## cubic MgTiAgTl in F4̄3m
r²SCAN results
formation energy from the elements: 0.1 eV atom⁻¹

## cubic scandium nitride in Fm3̄m, same cell size and shape as InN
GGA-PBEsol results
remark: without LO-TO splitting
top zone-centre optical mode: 183 cm-1
experiment: ScN (Fm-3m): highest zone-centre phonon 340.7 cm⁻¹ (film, spectroscopic ellipsometry)

## cubic CsGeBr3 in Pm-3m
r²SCAN results
lowest zone-center optical phonon frequency (negative if imaginary): -105.4 cm-1

## trigonal CdZn₂Se₃ in P3m1, uniaxial strain ∥ [112̄0]: +1.5%
GGA-PBE results
mh* (harmonic average over directions): 0.247 m0
ΔE vs. the undeformed cell: 0.991 meV atom⁻¹
uniaxial stress (+ tensile, − compressive): 0.821 GPa